First-principles data

* tetragonal Ti2Ag in #139: GGA-PBEsol net spin moment 0.00 μB/atom
* monoclinic Ba6Ge2O in #14, chlorine in an interstitial position: a hydrogen-like model (on r²SCAN's band mass) (remark: a hydrogen-like estimate) donor level below the CBM 0.01 eV, distance of the deepest charge transition level from the closer band edge 0.01 eV
* monoclinic InTe2Se in #11: r²SCAN+rVV10 modulus of elasticity in shear 12 GPa, E 32 GPa
* orthorhombic Ca(N3)2 in #70: a search for surface states (r²SCAN) theoretical intrusion of empty surface bands into the bulk gap 0.00 eV, theoretical energy by which filled surface states extend into the bandgap 0.18 eV, theoretical total extent of surface states into the band gap 0.18 eV
* monoclinic Zr5N3 in #15: r²SCAN density 6.82 g/cm³, E_compound − E_competing phases 23 meV atom⁻¹, crystal binding energy relative to isolated atoms 6.85 eV/atom, total DOS at the Fermi energy 0.48 per eV per atom
* monoclinic SrCoGe2O6 in #15: r²SCAN formation enthalpy -2.04 eV/atom
* monoclinic Ba2V3O9 in #4: HSE theoretical band gap 3.32 eV
* tetragonal HoRh2Sn in #139: r²SCAN modulus of elasticity in shear 62 GPa, E 165 GPa
* Hf3AlN in Cmcm, (130) surface: r²SCAN (remark: on (130), with the saddle 0.52 eV below the gas) E_a(NH3(g) dissociative adsorption, r2SCAN) 0.00 eV
* monoclinic Cr(SO4)F in #15, neutral missing oxygen atom: r²SCAN+U change in total cell magnetization due to one vacancy 0.00 Bohr magnetons
* monoclinic Sc3Bi2Te in #12: the RPA on formation and cohesion (on r²SCAN's orbitals) ACFDT-RPA formation energy -0.97 eV/atom, RPA cohesive energy 4.14 eV/atom
* tetragonal Ni4Zn3Si in #123, (104) face: r²SCAN (remark: on (104), with the saddle 0.33 eV below the gas) E_a(H2(g) dissociative adsorption, r2SCAN) 0 eV
* cubic Sr3V5O12 in #230, transition: Curie: HSE06 fit to orders, Monte Carlo Curie temperature from HSE06 energy mapping 66 K
* defect chalcopyrite CdIn2Te4 in I-4: the study of doping limits (r²SCAN, against HSE06's band edges) n-type doping limit below the CBM 0.134 eV, E_pin(p-type) − E_VBM 0.55 eV
* Mg3IrO6 in R-3: r²SCAN density 5.54 g/cm³, crystal binding energy relative to isolated atoms 5.00 eV/atom
* orthorhombic NbGaSi in #63, (131) face: the study of adsorption in HSE06+D4 (starting from r²SCAN's structures) E_ads(O) from HSE06+D4 -1.155 eV
* triclinic CaLa17Sc6O36 in #1: r²SCAN (remark: the magnetic order is undecided) maximum on-site magnetic moment 0.07 Bohr magnetons, magnetisation μ_0M 0.01 T, magnitude of the spin polarisation of the Fermi-level density of states 56 %
* antiperovskite Sc3InC, (310) face: r²SCAN+rVV10 electron work function 3.26 eV
* tetragonal Ag2MgSiTe4 in #82: r²SCAN+rVV10 formation enthalpy -0.31 eV/atom
* hexagonal VSe2 in #194, NM calculation: r²SCAN+rVV10 incompressibility 45 GPa; vs measured: VSe2 (1T trigonal, P-3m1): bulk modulus = 46.5 GPa (300 K, high-pressure powder x-ray diffraction)
* cubic TiV2O4 in #227, (310) face: r²SCAN+rVV10 surface energy γ 1.91 J m-2
* hexagonal Zr5InPb3 in #193: r²SCAN E_surf for the lowest-energy termination of the most easily formed face 0.83 J m-2, electron work function for the energetically most favorable surface orientation and termination 4.41 eV
* Mg3In2Ge3 in Pnma, (100) surface: r²SCAN electron work function 3.85 eV
* trigonal Zr3TeCl7 in #156: HSE theoretical minimum direct energy gap 1.29 eV, theoretical electronic band gap E_g with SOC included 1.15 eV
* triclinic Rb2USi4O12 in #2: r²SCAN+rVV10 incompressibility 38 GPa
* orthorhombic SmNiSi3 in #65, (131) face: r²SCAN (remark: on (131), next to Ni) r2SCAN activation energy for dissociation of adsorbed CH4 1.11 eV, E_a(CH4(g) dissociative adsorption, r2SCAN) 0.88 eV, r²SCAN transition state energy for dissociative chemisorption of CH4 0.88 eV
* tetragonal MgZrN2 in #141: r²SCAN, Reuss's bound at 300 K r2SCAN-calculated K_Reuss at 300 K 183.5 GPa
* trigonal Nb5Sn in #164: r²SCAN modulus of elasticity in shear 49 GPa, E 135 GPa
* Ca2AuZn in Amm2: r²SCAN density 5.56 g/cm³, E_compound − E_competing phases 22 meV atom⁻¹, crystal binding energy relative to isolated atoms 2.83 eV/atom, total DOS at the Fermi energy 0.63 per eV per atom
* orthorhombic TiW3B4 in #25, (011) face, slab: large: RPBE RPBE adsorption energy of O -2.378 eV
* orthorhombic Ba2CoF6 in #64: r²SCAN net spin moment 0.00 μB/atom
* orthorhombic Ce4Ni3Ga in #25: r²SCAN V/N 22.1 Å^3/atom